Compound & Space group & Case & Method & Result & measured \\
\hline
AgCu2AsSe4 & I-42m & - & PET-MAD-S 1.6 (machine-learned potential) & modulus of rigidity (Hill average) 17.78 GPa; VRH Young's modulus 48.59 GPa; C11 76.83 GPa; C12 56.66 GPa; C13 52.27 GPa; C33 70.42 GPa & - \\
Ga2Se2Te & R-3m, rhombohedral & on the lattice of Sb2Se2Te & r2SCAN+rVV10 & mean nearest-neighbor separation 2.712 angstrom; mean Ga-site bond distance (CN = 6) 2.846 angstrom & - \\
Y2Cu2GeSn & P3m1, trigonal & - & rMS-RPBEl & mean density of states in a window of roughly ±0.2 eV centred on E_F 0.176 states/eV per atom & - \\
SnSi2 & I-4m2, tetragonal & - & DFT (r2SCAN) & calculated minimum direct energy gap 0.470 eV & - \\
CuSnP2 & I-42d & - & MN15-L & mean density of states in a window of roughly ±0.2 eV centred on E_F 0.497 states/eV per atom & - \\
Sc3NiCu2 & Cmmm & +1.5% biaxial strain in the (001) plane & AM05 & mean density of states in a window of roughly ±0.2 eV centred on E_F 0.724 states/eV per atom & - \\
AuIn2SbTe2 & I-4m2, tetragonal & - & DFT (r2SCAN) & lowest q = 0 optical phonon frequency ν_opt (minus sign if imaginary) 18.61 cm^-1 & - \\
ScBiO3 & Cc, monoclinic & +1.5% biaxial strain in the (001) plane & DFT-PBEsol & volume 14 A^3/atom & unstrained ScBiO3 (C2): volume 13.73 Å³/atom (diffraction) \\
ordered CdSe0.6Te0.4 & Imm2, orthorhombic & +0.8% biaxial strain in the (010) plane & hybrid DFT (HSE06) & longest Cd–X distance (X = first-shell neighbor) 2.844 angstrom; strain along the (010) plane normal -0.714 % & - \\
HfSn2S5Se & Cm, monoclinic & - & optB88-vdW & formation energy from the elements -0.8 eV/atom & - \\
Na2BaSnO4 & I-42m, tetragonal & - & r2SCAN+D3(BJ) & ε(0) 12 & - \\
Pd7Zn & Fm-3m, cubic & - & hybrid DFT (HSE06) & lowest q = 0 optical phonon frequency ν_opt (minus sign if imaginary) 82.09 cm^-1 & - \\
Au6BSn2 & Fm-3m & - & BLYP & volume 21 A^3/atom & - \\
InAl2P2Sb & I-4m2 & - & DFT (r2SCAN) & electron effective mass m* 0.38 m₀ & - \\
NbMoCo6 & P4/mmm, tetragonal & - & PBEsol+DMFT & highest long-lived on-site d-electron moment in the paramagnetic (PM) phase 0.549 μ_B; largest instantaneous d-shell moment m_inst 1.762 μ_B; mass enhancement factor 1.702 & - \\
LaMn2Ge2N & Cmmm, orthorhombic & - & DFT-PBEsol & volume 15 A^3/atom & - \\